Simulation summary

When NiTa2Cl12 [P-1, triclinic] is calculated with r2SCAN+rVV10, the volume per atom is 23.4 Å³/atom.

We ran HSE06+D3(BJ) on Zr2NbS3Te3 [P3m1] (remark: doubtful: it includes the strain energy of another functional's geometry) and found that its heat of formation is -1.17 eV/atom.

When SnSi3 [Pmmn, orthorhombic] is calculated with HSEsol, the calculated band-gap energy is 0.74 eV.

When Rb2Li2ZrS4 [C222, orthorhombic] is calculated with TASK, the effective mass of electrons is 1.96 mₑ.

When PtSbS [P213] (at 2 GPa) is calculated with MS-PBEl, the density of electronic states g(E) within roughly 0.4 eV on either side of the Fermi level is 0.408 states/eV per atom.

We ran LDA on TaIrCo6 [P4/mmm, tetragonal] (remark: doubtful: the smearing may have much effect on the result) and found that its density of electronic states g(E) within roughly 0.2 eV on either side of the Fermi level is 1.552 states/eV per atom, its spin polarization near E_F is 17.70 % and its highest spin magnetic moment among all atomic sites is 0.622 μB.

We ran SG4 on Y3RuSn3Ge2 [P-62m, hexagonal] (uniaxial strain ∥ [1-100]: -0.75%) and found that its density of electronic states g(E) within roughly 0.2 eV on either side of the Fermi level is 0.550 states/eV per atom.

When TaNbRu2Cu4 [Pmm2] is calculated with PBEsol, the volume per atom is 13.4 Å³/atom.

We ran r²SCAN on RuNiAl [P3m1, trigonal] (in the unit cell of CoNiAl) and found that its density of electronic states g(E) within roughly 0.2 eV on either side of the Fermi level is 0.969 states/eV per atom.

We ran r²SCAN on ZrTe [P-6m2] (-2.4% uniaxial strain along [11-20]) and found that its density of electronic states g(E) within roughly 0.2 eV on either side of the Fermi level is 0.134 states/eV per atom, its total energy per atom referenced to zero strain is 4.554 meV/atom and its applied uniaxial stress (σ > 0 for tension) is -2.595 GPa.

We ran r²SCAN on Zn2TlAlCl4 [Cm, monoclinic] and found that its average nearest-neighbor distance at the 3-coordinate Zn site is 2.859 angstrom.

We ran DD-RSH-CAM on SrMnTeO6 [P312, trigonal] and found that its total magnetic moment per atom is 0.33 μ_B/atom.

We ran AM05 on CdSnZn2Te4 [I-4, tetragonal] and found that its effective mass of electrons is 0.26 mₑ.

When Ir8Fe [I4/mmm, tetragonal] is calculated with PET-OMat-S (machine-learned potential), the heat of formation is -0.02 eV/atom.

When Ga2Al2AsSb3 [Fmm2, orthorhombic] (Amm2 ordering) is calculated with LDA, the calculated band-gap energy is 0.32 eV.

When Cu8SnGe [P422, tetragonal] (uniaxially strained by +1% along [110], zero transverse strain) is calculated with HSE06, the calculated band-gap energy is 0.00 eV.

When Na2LiCoH6 [Fm-3m, cubic] is calculated with PBEsol, the effective mass of electrons is 0.86 mₑ.

We ran PBEsol+SOC on RbCuMnTe2 [I-4m2, tetragonal] and found that its highest spin magnetic moment among all atomic sites is 4.119 μB and its largest absolute orbital contribution to an atom's magnetic moment is 0.034 μB.

We ran LDA on Ba3SrO4 [Amm2, orthorhombic] and found that its effective mass of electrons is 0.43 mₑ.

When Cd2SbCl [R3m, rhombohedral] is calculated with HSEsol, the calculated band-gap energy is 0.00 eV.

We ran TM on FeIrAs [P-62m, hexagonal] and found that its total magnetic moment per atom is 0.74 μ_B/atom.

We ran LDA on Nb4Zn3 [P6/mmm, hexagonal] and found that its density of electronic states g(E) within roughly 0.2 eV on either side of the Fermi level is 0.558 states/eV per atom, its Hill-averaged shear modulus G_H is 104.5 GPa, its isotropic Young's modulus in the Voigt–Reuss–Hill (VRH) scheme is 264.8 GPa, its c11 is 336.2 GPa, its c12 is 100.3 GPa and its c13 is 118.2 GPa.

When Mg2Pb5S5Se2 [Cm, monoclinic] (uniaxial strain ∥ [010]: -3%) is calculated with HSE06, the calculated band-gap energy is 0.82 eV.

When perfluoropentacene [P21/c, monoclinic] (biaxially strained by -1% in the (010) plane) is calculated with HSE06+D3, the calculated direct band gap is 1.136 eV, the total energy per atom referenced to zero strain is 0.152 meV/atom and the mean in-plane stress (negative in compression) is -0.204 GPa. In the lab, C22F14 (P21/c) shows a band gap of 2.5 eV (film, 10 nm).

When Sn3VS2Se6 [P3m1, trigonal] is calculated with rev-vdW-DF2, the density of electronic states g(E) within roughly 0.4 eV on either side of the Fermi level is 0.344 states/eV per atom, the spin polarization near E_F is 61.90 % and the highest spin magnetic moment among all atomic sites is 1.434 μB.

We ran rVV10 on C6H3Cl2NO2 [P21/m] (remark: without LO-TO splitting) and found that its highest phonon wavenumber at q = 0 (without LO–TO splitting) is 3140 cm-1.

When Sc4PbAsTe2 [P2/m, monoclinic] is calculated with PET-OMat-S (machine-learned potential), the heat of formation is -1.02 eV/atom.

When CoPtBr6 [C2/m, monoclinic] ((001)-layered antiferromagnetic order) is calculated with TASK, the total magnetic moment per atom is 0.00 μ_B/atom.

We ran HSE06 on chalcopyrite CuGaS2 [I-42d] (+1.5% uniaxial strain along [100], other dimensions held) and found that its calculated direct band gap is 2.131 eV, its hole conductivity effective mass (directional harmonic mean) is 0.509 mₑ and its applied uniaxial stress (σ > 0 for tension) is 1.565 GPa. When unstrained CuGaS2 (chalcopyrite, I-42d) is measured, the band gap is 2.43 eV. When unstrained CuGaS2 (I-42d) is measured, the hole mass is 0.69 m_e (single crystal, Hall-effect analysis).

We ran TPSSh on CsY2Br7 [Cmmm, orthorhombic] and found that its calculated direct band gap is 3.833 eV.

We ran rVV10 on Zr4Te5S3 [Cm] and found that its heat of formation is -1.15 eV/atom.

When CCl3F3Si [C2/m, monoclinic] (under 1 GPa) is calculated with LDA, the hole conductivity effective mass (directional harmonic mean) is 1.937 mₑ.